formula & symmetry & case & method & remark & total magnetic moment per atom [μ_B/atom] & experiment \\
\hline
tetragonal rubidium copper manganese sulfide (RbCuMnS$_{2}$) & I-4m2 & (001) in-plane biaxial strain of -1.5% & DFT (PBE) & - & 1.0 & - \\
monoclinic lithium silver nickel oxide (LiAgNi$_{2}$O$_{4}$) & P2/m & - & SCAN & - & 0.2 & - \\
orthorhombic lead chromium oxide (Pb$_{4}$Cr$_{2}$O$_{7}$) & Cmce & - & r2SCAN meta-GGA & - & 0.0 & - \\
orthorhombic manganese telluride (MnTe) & Cmc2$_{1}$ & - & DFT (PBEsol) & - & 0.0 & - \\
orthorhombic intermetallic Fe$_{2}$Co$_{3}$Pt & Cmmm & (001) in-plane biaxial strain of -3% & DFT (PBE) & - & 1.8 & - \\
trigonal V$_{2}$STe$_{2}$ & P3m1 & -3.6% biaxial strain parallel to (0001), zero out-of-plane strain & DFT (PBE) & - & 0.0 & - \\
BiRuO3 & R3m & - & DFT (PBE) & - & 0.1 & - \\
cubic SrRuO$_{3}$ & - & - & DFT (PBE) & doubtful & 0.4 & SrRuO3 (perovskite): saturation moment per atom 0.32 μB (approximate, ground state) \\
tetragonal intermetallic MnFeCo$_{2}$ & I-4m2 & constrained to the MnFePt$_{2}$ lattice & DFT (PBE) & - & 0.7 & - \\
Fe2AsBr & P-6m2 & spins alternating (10-10) planes & optB88-vdW & - & 0.0 & - \\
orthorhombic V$_{4}$Fe$_{4}$CO & Pmmm & - & DFT (PBEsol) & doubtful & 0.3 & - \\
B20 MnSi & P213 & +1.6% uniaxial strain along [111] & DFT (PBE) & - & 0.5 & unstrained MnSi (P213): saturation moment per atom 0.2 μB (magnetization measurement) \\
VPtSe4 & No. 164 & - & DFT-LDA & - & 0.2 & - \\
monoclinic hafnium titanium vanadium oxide (Hf$_{2}$TiVO$_{8}$) & Cm & +2% biaxial strain parallel to (100), zero out-of-plane strain & r2SCAN meta-GGA & - & 0.1 & - \\
rhombohedral LaFe$_{3}$B$_{4}$O$_{12}$ & R32 & - & DFT (PBEsol) & not the ground state & 0.7 & - \\
Ca2Ni4Ag3 & Cmcm & - & DFT (PBE) & - & 0.1 & - \\
TaCrP2 & P3m1 & - & DFT (PBE) & - & 0.3 & - \\
cubic lanthanum titanium cobalt oxide (La$_{2}$TiCoO$_{6}$) & Fm-3m & external pressure of 4 GPa & r2SCAN meta-GGA & - & 0.3 & - \\
tetragonal intermetallic Mn$_{2}$PdZn & P4/mmm & (001) in-plane biaxial strain of -0.5% & DFT (PBE) & - & 0.0 & - \\
hexagonal intermetallic CoPd & P-6m2 & uniaxially strained by +0.75% along [0001] & DFT (PBE) & - & 1.1 & unstrained CoPd (Fm-3m): saturation moment per atom 1.16 μB (extrapolated to 0 K and infinite field, magnetic induction) \\
Heusler Ni2MnSn & Fm-3m & -2.25% biaxial strain in the (111) plane, other dimensions held & DFT (PBEsol) & - & 1.0 & unstrained Ni2MnSn (Fm-3m): saturation moment per atom 0.97 μB (low-temperature magnetization) \\
rhombohedral lithium manganese oxide (LiMnO$_{2}$) & R3m & - & TPSS & not the ground state & 1.0 & - \\
orthorhombic nickel gold silver fluoride (Ni$_{2}$AuAgF$_{7}$) & Imma & - & PBE+U & - & 0.0 & - \\
monoclinic sodium chromium oxide (NaCrO$_{2}$) & C2/m & [001] axis strained by +3%, remaining dimensions unchanged & DFT (PBE) & - & 0.0 & - \\
tetragonal Cr$_{2}$HfCN$_{2}$ & I4/mmm & - & DFT (PBEsol) & not the ground state & 0.8 & - \\
Li2MnF6 & P-421m & - & DFT (PBEsol) & - & 0.3 & - \\
orthorhombic SrMnOS & Pmmm & - & DFT (PBE) & - & 1.0 & - \\
rhombohedral calcium chromium iron oxide (Ca$_{3}$CrFeO$_{6}$) & R-3c & - & PBE+U & - & 0.2 & - \\
FeCd13 & C2/m & -3% uniaxial strain along [010] & DFT (PBEsol) & doubtful & 0.1 & - \\
MnPS$_{3}$ & - & two-dimensional structure & WC & not the ground state & 1.0 & - \\
rhombohedral lithium nickel cobalt oxide (Li$_{2}$NiCo$_{3}$O$_{8}$) & R3m & external pressure of 6 GPa & DFT (PBE) & - & 0.1 & - \\
orthorhombic intermetallic Mo$_{2}$Fe & Fmmm & [001] axis strained by +3%, remaining dimensions unchanged & DFT (PBE) & - & 0.7 & - \\